How well do first-principles methods describe monoclinic Li2ZrO3?

### Formation energy
| source | value | notes |
|---|---|---|
| MACE-MPA-0+D3(BJ) (machine-learned potential) | -2.918 eV/atom | calculated |
| DFT (LDA) | -3.037 eV/atom | calculated |
| DFT-r2SCAN | -2.957 eV/atom | calculated |
| PET-OMat (a learned potential that was trained on PBE), at its own relaxed structure and not DFT's | -2.755 eV/atom | calculated |
| DFT-PBE | -2.749 eV/atom | calculated |
| DFT-PBEsol | -2.834 eV/atom | calculated |
| BEEF-vdW | -2.773 eV/atom | calculated |
| SevenNet-0 (machine-learned potential) | -2.713 eV/atom | calculated |
| vdW-DF-cx | -3.019 eV/atom | calculated |
| vdW-DF3-opt2 | -2.93 eV/atom | calculated |
| DFT-HSE06 | -2.84 eV/atom | calculated |
| BLYP | -2.899 eV/atom | calculated |
| PBE0 | -2.855 eV/atom | calculated |
| MS2 | -2.814 eV/atom | calculated |
| experiment | -1760.2 kJ/mol, or -3.0405 eV/atom | formation enthalpy, 298.15 K |
| experiment | -1762 kJ/mol, or -3.044 eV/atom | formation enthalpy, 298 K, Kubaschewski's thermochemical tables |

### Direct gap
| source | value | notes |
|---|---|---|
| PBE0 | 6.35 eV | calculated |
| BLYP | 3.88 eV | calculated |
| BEEF-vdW | 3.98 eV | calculated |
| r2SCAN+D3 | 4.49 eV | calculated |
| DFT-PBEsol | 3.86 eV | calculated |
| DFT-HSE06 | 5.52 eV | calculated |
| mBJ | 4.96 eV | calculated |
| vdW-DF2 | 3.91 eV | calculated |
| DFT-PBE | 3.94 eV | calculated |
| HSEsol | 5.55 eV | calculated |
| DFT (LDA) | 3.81 eV | calculated |
| DFT-r2SCAN | 4.48 eV | calculated |
| PBE+D3 | 3.93 eV | calculated |
| SCAN | 4.47 eV | calculated |
| experiment | 5.5 eV | smallest direct gap, powder, UV-vis diffuse reflectance |

### Density
| source | value | notes |
|---|---|---|
| DFT-PBE | 4.084 g/cm³ | calculated |
| r2SCAN+rVV10 | 4.24 g/cm³ | calculated |
| DFT-PBEsol | 4.239 g/cm³ | calculated |
| r2SCANh | 4.22 g/cm³ | calculated |
| PBE0 | 4.2 g/cm³ | calculated |
| r2SCAN+D4 | 4.22 g/cm³ | calculated |
| r2SCAN0 | 4.25 g/cm³ | calculated |
| DFT-r2SCAN | 4.19 g/cm³ | calculated |
| DFT-HSE06 | 4.2 g/cm³ | calculated |
| experiment | 4150 kg/m³, or 4.15 g/cm³ | 298 K, theoretical density |

### Static dielectric constant
| source | value | notes |
|---|---|---|
| DFT-r2SCAN | 31.4 | calculated |
| PBE0 | 36.1 | calculated |
| DFT-PBEsol | 27.59 | calculated |
| experiment | 14.1 | powder, microwave dielectric measurement |